First-principles data

## beta-indium monoselenide, Mo(In), substituted fraction x = 1/16
rVV10 results
remark: doubtful: the moment doesn't fit the electron count, so bands are partly filled on this k-mesh
calculated largest eigenvalue gap in the neighborhood of the Fermi level: 0.211 eV
calculated E_LUMO − E_HOMO: 0.000 eV
measured: InSe (P63/mmc): band gap = 1.34 eV (as the energy of the lowest free exciton, at 17 K, by optical absorption, on a single crystal)